Calculated properties

| formula | symmetry | case | functional | remark | theoretical Eg [eV] | measured |
|---|---|---|---|---|---|---|
| YZr4Ru5 | #123 | (110) surface plane, 4.6-Å-thick slab | GGA-PBEsol | - | 0.00 | - |
| CoIn2 | Fddd | (010) surface, 7.0 Å film | HSE | - | 0.00 | - |
| CuSbSe | Pmn21 | - | GGA-PBEsol | - | 0.00 | - |
| Rb4Al3InBi4H4 | #156 | - | GW (G₀W₀@r²SCAN) | - | 1.14 | - |
| Co8C3N | #12 | - | GGA-PBEsol | - | 0.00 | - |
| PbMn2Cl6 | P-31m | (11-20) surface, 9.7 Å film | HSE12s | - | 4.43 | - |
| Ti6Ni2N | #12 | (100) surface plane, 5.0-Å-thick slab | LDA | - | 0.00 | - |
| Co4ZnGa3 | #166 | (11-20) surface plane, 6.0-Å-thick slab | HSE | - | 0.00 | - |
| PdNiSn | #189 | (10-10) surface plane, 6.1-Å-thick slab | r²SCAN | - | 0.00 | - |
| Sc4Y4As4BiSb3 | #160 | - | HSE | - | 0.00 | - |
| Ga2Al2PAs3 | #25 | - | HSEsol | - | 1.86 | - |
| Ca3Pd2Sn3 | #12 | (010) surface plane, 11.5-Å-thick slab | HSE12s | - | 0.00 | - |
| BaAuGe | - | (11-20) slab, approximately 9 Å thick, indexed in the ordered unit cell, with La on the outermost Ba sites | HSE | - | 0.00 | - |
| CoPt2Cu2 | #160 | (11-20) surface plane, 4.0-Å-thick slab | GGA-PBEsol | - | 0.00 | - |
| HfGeS | P4/nmm | (100) surface, 3.6 Å film | GGA-PBEsol | - | 0.00 | - |
| RuIr2Si2 | #164 | (10-11) surface plane, 11.4-Å-thick slab | vdW-DF-C09 | - | 0.00 | - |
| SrTa2O6 | #12 | - | HSEsol | - | 5.69 | SrTa2O6 (Pnma): band gap 4.4 eV (powder, diffuse-reflection absorption spectroscopy) |
| Pt7Sn3 | #12 | (100) surface plane, 7.6-Å-thick slab | HSE | - | 0.00 | - |
| Sc5CuSe5S3 | #8 | - | B1WC | - | 1.94 | - |
| SrHN | #107 | (110) surface plane, 7.9-Å-thick slab | r²SCAN+SOC | doubtful: this method may have relaxed the cell to another structure than the given one | 1.35 | - |
| Na2TlPO4 | #121 | - | HLE17 | - | 4.75 | - |
| Hf2Co3Ge | #194 | (10-10) surface plane, 8.6-Å-thick slab | HSE | - | 0.00 | - |
| YPd2Sn2 | P4/nmm | (100) surface, 4.4 Å film | HSE | - | 0.00 | - |
| Ca2LaYIr2Zn2 | C2 | - | optB88-vdW | - | 0.00 | - |
| LaPtI | #164 | 2D form, 2 layers thick | HISS | - | 1.49 | - |
| ordered Cs0.4Li0.6I | #12 | (010) surface plane, 9.3-Å-thick slab | r²SCAN | - | 4.50 | - |
| RuTlF6 | #166 | (11-20) surface plane, 3.9-Å-thick slab | HISS | - | 4.18 | - |
| Nb5Ni | Cmmm | (100) surface, 9.1 Å film | vdW-DF3-opt2 | - | 0.00 | - |
| RbTiSe2 | - | (001) slab, thickness t ≈ 8 Å (ordered-cell indices) | BLYP | - | 0.30 | - |
| HfGe | #225 | (001) surface plane, 21.5-Å-thick slab | WC | - | 0.00 | bulk HfGe (Pnma): band gap 0 eV (metallic, no gap) |
| InAuNiSn | #12 | (010) surface plane, 4.1-Å-thick slab | GGA-PBEsol | - | 0.00 | - |
| Na2MnBr2Cl2 | #25 | - | HSE | - | 4.75 | - |